[vdW-DF2] orthorhombic BeN₂Si: bulk modulus = 207 GPa
[r²SCANh] AlC₂Ti₃ MAX phase: bulk modulus = 176 GPa [measured: bulk modulus 165 GPa (295 K)]
[PET-MAD, Reuss's bound at 300 K, on a structure that the potential relaxed and DFT didn't] gahnite (Al₂O₄Zn): bulk modulus = 188 GPa [measured: bulk modulus 201.7 GPa (gahnite, powder, isothermal, third-order Birch-Murnaghan, unusually high K' = 7.62)]
[r²SCAN+D3] CuCrO2 (R-3m): bulk modulus = 176 GPa [measured: bulk modulus 156 GPa (delafossite, rhombohedral, powder, high-pressure XRD)]
[r²SCANh] perovskite O₃ScSm: bulk modulus = 181 GPa
[RPBE] W5B21 (P63/m): bulk modulus = 274 GPa
[rVV10] pyrope (Al₂Mg₃O₁₂Si₃): bulk modulus = 160 GPa [measured: bulk modulus 171 GPa (pyrope, 300 K, synthetic sample, K' refined)]
[RPBE] AlC₃Nb₄ MAX phase: bulk modulus = 208 GPa
[DFT (LDA)] cubic SiV₃: bulk modulus = 224 GPa [measured: bulk modulus 176 GPa (300 K)]
[vdW-DF-cx] rock-salt AgCl: bulk modulus = 54 GPa [measured: bulk modulus 44 GPa]
[LAK, Reuss's bound, as under hydrostatic pressure] tetragonal CsPb2Br5 (I4/mcm): bulk modulus = 15 GPa [measured: bulk modulus 11.5 GPa (tetragonal layered, high-pressure diffraction)]
[r²SCAN+rVV10] hcp Mg (P63/mmc): bulk modulus = 40 GPa [measured: bulk modulus 35 GPa (hcp, 298 K)]
[PBE+D3, Reuss's bound, as under hydrostatic pressure] otavite (CCdO₃): bulk modulus = 91 GPa [measured: bulk modulus 97 GPa (calcite structure, powder, 300 K, high-pressure energy-dispersive XRD)]
[PBE+D3] zircon-type LuPO4 (I41/amd): bulk modulus = 152 GPa [measured: bulk modulus 184 GPa (powder, high-pressure X-ray diffraction)]
[BEEF-vdW, under hydrostatic pressure] scheelite-type BaO₄W: bulk modulus = 51 GPa [measured: bulk modulus 57 GPa (scheelite, powder x-ray diffraction under pressure)]
[MS2, Reuss's bound, as under hydrostatic pressure] α-B₃BiO₆: bulk modulus = 26 GPa [measured: bulk modulus 38 GPa (high-pressure powder XRD)]
[rev-vdW-DF2] marcasite-type FeSe₂: bulk modulus = 126 GPa [measured: bulk modulus 121.6 GPa (marcasite-type orthorhombic, single crystal, 300 K, single-crystal X-ray microdiffraction in diamond anvil cell)]
[r²SCAN+D3, Reuss's bound, as under hydrostatic pressure] kagome metal Bi₅CsTi₃: bulk modulus = 25 GPa
[PET-OMat, Reuss's bound at 300 K, on a structure that the potential relaxed and DFT didn't] orthorhombic C₂CeNi (No. 38): bulk modulus = 142 GPa
[PBE+D3] C₂GeTi₃ MAX phase: bulk modulus = 191 GPa [measured: bulk modulus 169 GPa (sound velocities)]
[RPBE] orthorhombic B₂Bi₂O₇Zn (No. 32): bulk modulus = 72 GPa
[BEEF-vdW, Reuss's bound, as under hydrostatic pressure] dolomite C₂CaMgO₆: bulk modulus = 80 GPa [measured: bulk modulus 94.9 GPa (dolomite)]
[RPA] mullite-type AlBO₄Pb, at the r²SCAN equilibrium geometry (remark: Reuss's bound; only a stand-in for this quantity): bulk modulus = 78 GPa
[PBE+U] scheelite-type O₄PbW (No. 88): bulk modulus = 66 GPa [measured: bulk modulus 66 GPa (powder, equation of state fitted to measured pressure-volume data)]